First-principles data

r2SCAN predicts that NbMnP (space group Pnma) has a maximum local spin magnetic moment μ_spin within a sphere of 2.48 μ_B, an average spin splitting within 1 eV below the valence band maximum of 0.088 eV, an average spin splitting within 1 eV above the conduction band minimum of 0.067 eV and a max. current spin polarization P_max of 11 %. In experiments on it, the ordered moment is 1.2 μB (orthorhombic Pnma, for Mn, earlier magnetic structure determination).